Computed values

## CsTiO6I (P312), biaxially strained by -3% in the (0001) plane
PBEsol results
volume: 17 Å³/atom

## AgCd2AlTe4 (I-42m)
PBEsol results
volume: 32 Å³/atom

## CuInSnTe4 (I-4)
PBEsol results
volume: 32 Å³/atom

## HfSn3Zr4O2 (Fmmm)
mBEEF results
volume: 19 Å³/atom

## Cs2RbTlCl4 (I4/mmm)
PBEsol+D3(BJ) results
volume: 36 Å³/atom

## TaNi2Si2 (I4/mmm)
HSE06 results
volume: 13 Å³/atom

## TaHfSe4 (P2/m)
r2SCAN+D3(BJ) results
volume: 23 Å³/atom

## RaMg2SeS2 (Immm)
PET-MAD-S 1.6 (machine-learned potential) results
volume: 25 Å³/atom

## SnGe5Si2 (I-4)
PET-OMAD-S (machine-learned potential) results
volume: 23 Å³/atom

## Au2CuSn (R3m)
SevenNet-0 (machine-learned potential) results
volume: 20 Å³/atom

## PbF4 (I4/mmm), +0.5% biaxial strain in the (001) plane
PET-OMat-S+D3(BJ) (machine-learned potential) results
volume: 15 Å³/atom
expt.: unstrained PbF4 (I4/mmm): volume = 14.48 Å³/atom (diffraction)

## Hf2BSe (P63/mmc)
r²SCAN results
volume: 17 Å³/atom

## Mg6TiO8 (Fm-3m), ε_[001] = +1.5%, uniaxial
HSE06 results
volume: 10 Å³/atom

## Ta2Ti2C3 (R3m)
r²SCAN results
volume: 12 Å³/atom

## CdHgZn2TeSe3 (Cm)
PBE0 results
volume: 27 Å³/atom

## HgBiOSe (C2)
MACE-MPA-0 (machine-learned potential) results
remark: doubtful
volume: 25 Å³/atom